Computed values

According to r²SCAN, orthorhombic Mn3SeS2 in Imm2 has a calculated electronic band gap of 2.0 eV.
According to r²SCAN, orthorhombic AgCrK4Sb2 in Pmma has a calculated electronic band gap of 0.9 eV.
According to r²SCAN, WNi2Ir2 in C2/m has a calculated electronic band gap of 0.0 eV.
At the HSE level, hexagonal AgLi2As in P63/mmc shows a calculated electronic band gap of 0.0 eV.
At the GGA-PBE level, CsZn2F5 in P-62m shows a calculated electronic band gap of 3.3 eV.
At the HSEsol level, orthorhombic AlCsPoTe in I212121 shows a calculated electronic band gap of 2.4 eV.
At the r²SCAN level, monoclinic Ni2MnMgSi2 in P21/m shows a calculated electronic band gap of 0.0 eV.
At the r²SCAN level, rhombohedral TlAu2C3N3 in R3m shows a calculated electronic band gap of 2.5 eV.
At the r²SCAN level, rhombohedral Ir3Re in R-3 shows a calculated electronic band gap of 0.0 eV.
At the r²SCAN+rVV10 level, monoclinic barium metavanadate in C2/m shows a calculated electronic band gap of 2.7 eV.
At the HSE level, tetragonal SnGa2ZnAs4 in I-42m shows a calculated electronic band gap of 1.0 eV.
At the HSE06+D3 level, tetragonal bismuth(III) oxide in P4/nmm shows a calculated electronic band gap of 1.0 eV. When Bi2O3 (phase not stated) is measured, the band gap is 2.8 eV (n-type).
At the DD-r²SCANH with spin-orbit coupling level, cubic lithium tungstate in Fd-3m shows a calculated electronic band gap of 8.0 eV. In experiments on Li2WO4 (R-3), the optical gap is 3.5 eV (indirect allowed Tauc fit, UV-Vis Kubelka-Munk Tauc plot).
At the HSE level, rhombohedral CdLuNaTe3 in R3m shows a calculated electronic band gap of 2.0 eV.
At the r²SCAN level, Au2TlP2 in Cmcm shows a calculated electronic band gap of 0.0 eV.
According to r²SCAN+rVV10, rhombohedral CrAlO3 in R32 has a calculated electronic band gap of 2.9 eV.
At the HSE level, orthorhombic SnMgLi2S4 in Pmn21 shows a calculated electronic band gap of 3.5 eV.
According to HSE, rhombohedral thallic oxide in R-3m has a calculated electronic band gap of 0.8 eV. In the lab, Tl2O3 (Ia-3) shows a band gap of 1.4 eV (degenerate n-type).
According to HSE, trigonal SrB2O3F2 in P31m has a calculated electronic band gap of 8.8 eV.
At the HSE level, monoclinic AlGa2Te3 in C2/m shows a calculated electronic band gap of 1.9 eV.
According to r²SCANh, orthorhombic BeLiBN2 in Cccm has a calculated electronic band gap of 4.8 eV.
According to HSE, cinnabar mercury telluride has a calculated electronic band gap of 1.1 eV. As measured, HgTe (F-43m) has a band gap of 0 eV (a semimetal, at an unstated temperature).
At the GGA-PBE level, orthorhombic FeGdLaC2 in Pnma shows a calculated electronic band gap of 0.0 eV.
According to HSE, trigonal BiYTe3 in P3m1 has a calculated electronic band gap of 1.4 eV.
According to HSE, rhombohedral thallium(I) sulfide in R-3m has a calculated electronic band gap of 0.0 eV. In experiments on Tl2S (R-3), the band gap is 1.2 eV.
At the HSE level, MgAgAs-type NiLuSb shows a calculated electronic band gap of 0.3 eV.
At the r²SCAN level, hexagonal BeNb2Zr3Ge3 in P63/mcm shows a calculated electronic band gap of 0.0 eV.
At the HSE level, cubic VLi3S4 in P-43m shows a calculated electronic band gap of 3.0 eV.
According to GGA-PBE, cubic AlCo2Sc in Fm-3m has a calculated electronic band gap of 0.0 eV.
At the HSE level, orthorhombic NbLuBaO5 in Amm2 shows a calculated electronic band gap of 2.4 eV.
At the HSE level, orthorhombic MoRbCsO4 in Pnma shows a calculated electronic band gap of 6.3 eV.
According to HSE, Ge2W5As2Te10 in P-6m2 has a calculated electronic band gap of 1.1 eV.